Calculated properties

crystal; space group; case; theory; remark; result; measured
Fe2AlB2; No. 65; -; SCAN; -; "density of states within about 0.2 eV of the Fermi energy 0.151 states/eV per atom; spin polarisation in the vicinity of the Fermi level 54.20 %; maximum local spin moment 1.596 μB"; ordered moment 1.3 μB (for Fe, 8 K, neutron powder diffraction)
body-centered cubic Nb; -; biaxial ε∥ = -1.6%, (110) plane; HSE06; -; "density of states within about 0.2 eV of the Fermi energy 1.253 states/eV per atom; mean Fermi velocity ⟨vF⟩ 6.636 10⁵ m/s; strain energy Es 3.118 meV/atom; mean in-plane stress (negative in compression) -1.834 GPa"; -
Ta2MoOs; Fm-3m; +4.5% biaxial strain in the (111) plane, other dimensions held; r2SCAN; -; "density of states within about 0.2 eV of the Fermi energy 0.213 states/eV per atom; mean Fermi velocity ⟨vF⟩ 4.492 10⁵ m/s; strain energy Es 115.6 meV/atom; mean in-plane stress (negative in compression) 22.88 GPa"; -
A15 Ta; -; -; optB88-vdW; -; density of states within about 0.2 eV of the Fermi energy 1.055 states/eV per atom; -
Co2PtNi2Al3; No. 25; -; PBEsol; -; density of states within about 0.2 eV of the Fermi energy 0.596 states/eV per atom; -
ordered YP0.2As0.8; No. 71; +2.4% (001) biaxial strain, out-of-plane dimension fixed; r2SCAN; -; "density of states within about 0.2 eV of the Fermi energy 0.067 states/eV per atom; strain energy Es 16.66 meV/atom; mean in-plane stress (negative in compression) 4.391 GPa"; -
Pd2S3; No. 148; -; r2SCAN; -; density of states within about 0.2 eV of the Fermi energy 0.371 states/eV per atom; -
GdCu2; No. 74; biaxial ε∥ = +3%, (001) plane; r2SCAN; -; "density of states within about 0.2 eV of the Fermi energy 0.661 states/eV per atom; spin polarisation in the vicinity of the Fermi level 14.48 %; maximum local spin moment 7.181 μB; strain energy Es 9.532 meV/atom; mean in-plane stress (negative in compression) 2.805 GPa"; -
YPd6Sb; No. 123; -; PBEsol; -; density of states within about 0.2 eV of the Fermi energy 0.363 states/eV per atom; -
TiFe2Ga; Fm-3m; +0.75% biaxial strain in the (001) plane; PBEsol; doubtful: the cells may differ in a second way, such as a distortion that only some of them made, so their differences needn't come from the stated change; density of states within about 0.2 eV of the Fermi energy 0.859 states/eV per atom; -
Mo4Ru5Al; No. 123; +0.75% shear deformation between [100] and [001]; r2SCAN; -; "density of states within about 0.2 eV of the Fermi energy 0.922 states/eV per atom; strain energy Es 0.373 meV/atom; tangential stress 1.125 GPa"; -
LaOs2Ga2C; No. 123; -; r2SCAN; -; density of states within about 0.2 eV of the Fermi energy 0.506 states/eV per atom; -
Pd2CoSn; No. 216; -; HISS; -; "density of states within about 0.2 eV of the Fermi energy 0.291 states/eV per atom; spin polarisation in the vicinity of the Fermi level -4.74 %; maximum local spin moment 1.982 μB"; -
LaAuGa6; P4/mmm; -3% biaxial strain in the (001) plane; PBEsol; -; "density of states within about 0.2 eV of the Fermi energy 0.260 states/eV per atom; strain energy Es 13.14 meV/atom; mean in-plane stress (negative in compression) -3.439 GPa"; -
Ag8Ga; I4/mmm; on the lattice of Ag8Pb; r2SCAN; doubtful; density of states within about 0.2 eV of the Fermi energy 0.322 states/eV per atom; -
Ge3SiC; No. 8; -; MS-B86bl; -; density of states within about 0.2 eV of the Fermi energy 0.032 states/eV per atom; -
CrRh3; No. 221; -; WC; -; "density of states within about 0.2 eV of the Fermi energy 0.978 states/eV per atom; mean Fermi velocity ⟨vF⟩ 4.758 10⁵ m/s; spin polarisation in the vicinity of the Fermi level 36.97 %; maximum local spin moment 1.758 μB"; -
Ti3Mo4; I4/mmm; +1.6% biaxial strain in the (001) plane; vdW-DF; -; density of states within about 0.2 eV of the Fermi energy 1.128 states/eV per atom; -
Hf4NbN4; No. 87; 10 GPa; PBEsol; -; density of states within about 0.2 eV of the Fermi energy 0.312 states/eV per atom; -
IrGe; No. 62; -; HSE12; -; density of states within about 0.2 eV of the Fermi energy 0.372 states/eV per atom; -
CoCu5Pd3; No. 44; -; LDA; -; "density of states within about 0.2 eV of the Fermi energy 0.963 states/eV per atom; spin polarisation in the vicinity of the Fermi level -66.42 %; maximum local spin moment 1.720 μB"; -
InCuO; No. 67; 5 GPa; PBEsol; -; density of states within about 0.2 eV of the Fermi energy 0.134 states/eV per atom; -
ordered Sn0.5Si3.5C; No. 8; -; rVV10; -; density of states within about 0.2 eV of the Fermi energy 0.037 states/eV per atom; -
La4As2SbBi; No. 10; -1.2% [100] uniaxial strain; PBEsol; -; "density of states within about 0.2 eV of the Fermi energy 0.165 states/eV per atom; strain energy Es 0.966 meV/atom; uniaxial stress (tension positive) -0.792 GPa"; -